Computed values

ZnPb2SSe2 [P-3m1, #164], on the lattice of Pb2SnSSe2 / GGA-PBEsol (remark: without LO-TO splitting) / highest-frequency Γ mode without LO–TO splitting: 186 1/cm
LiAlSe2 (lithium aluminum selenide) [P-3m1, #164] / GGA-PBEsol / theoretical lowest direct bandgap: 2.471 eV [measured: LiAlSe2 (Pna21): band gap 3.6 eV (powder, optical band gap)]
Ag2Ni3Mg [P-3m1, #164], on the lattice of MgPd3Ag2 / MS0 / DOS within ~0.2 eV of EF: 0.993 states/eV per atom
CrMoCo8 [P4/m] / GGA-PBEsol (remark: doubtful) / magnetization M: 0.69 μ_B/atom
La3CuAl3Ge2 [P-62m] / r²SCAN / electron-phonon resistivity at 300 K: 118.8 μΩ·cm
FePtNi [I4mm] / r²SCAN / DOS within ~0.2 eV of EF: 0.708 states/eV per atom / Fermi velocity averaged over the Fermi surface: 4.469 10⁵ m/s / spin polarization near EF: -56.40 % / maximum site-projected spin moment: 3.212 Bohr magnetons
GaAl3As2PSb [Pm] / PET-OMat-S (machine-learned potential) / ΔEf: -0.35 eV per atom
HgB2C8N8 [P-3m1, #164] / HISS / theoretical energy band gap: 7.25 eV
HgZn4MgO6 [C2, #5] / DFT-LDA / average volume per atom: 10.2 Å^3/atom
TiSiSb [P4/nmm, #129] / GGA-PBEsol / bulk modulus K: 121 GPa
PNO [I212121], +2% biaxial strain in the (010) plane, other dimensions held / GGA-PBEsol (remark: without LO-TO splitting) / highest-frequency Γ mode without LO–TO splitting: 1270 1/cm
RuCuAl2 [Fm-3m] / r²SCAN / DOS within ~0.2 eV of EF: 0.375 states/eV per atom / Fermi velocity averaged over the Fermi surface: 7.284 10⁵ m/s / polycrystalline shear modulus in the Voigt-Reuss-Hill approximation: 61.99 GPa / E_VRH: 166.8 GPa / elastic tensor component C11: 210.9 GPa / elastic tensor component C12: 163.7 GPa
HgCd2STe2 [Imm2, #44] / HISS / theoretical energy band gap: 1.25 eV
Ba2Ca2Ag4As3P [Cm] / GW (G0W0 from r2SCAN) / theoretical energy band gap: 0.39 eV
CdCaBaP2 [Cmc2_1, #36] / GGA-PBEsol / bulk modulus K: 50 GPa
Cd3ZnTe4 [P3m1, #156] / HSE / theoretical lowest direct bandgap: 1.564 eV